DFT results

formula & space group & theory & result & experiment \\
\hline
MoW & Amm2, no. 38 & HSE & calculated band gap 0.00 eV & - \\
BeZn$_{5}$S$_{4}$Te$_{2}$ & P3m1, no. 156 & r2SCAN+SOC & calculated band gap 0.56 eV & - \\
In$_{5}$PSb$_{4}$ & Imm2, no. 44 & GGA-PBEsol & calculated band gap 0.00 eV & - \\
YNi$_{2}$Si$_{2}$ & I4/mmm, no. 139 & GGA-PBEsol & density 5.996 g/cm³; mean distance to the nearest neighbour 2.427 Å; lattice constant a 3.912 Å; lattice constant c 9.498 Å; mean distance from the Y site to its 16 nearest neighbours 3.047 Å & a = 3.963, c = 9.544 Å (powder X-ray diffraction) \\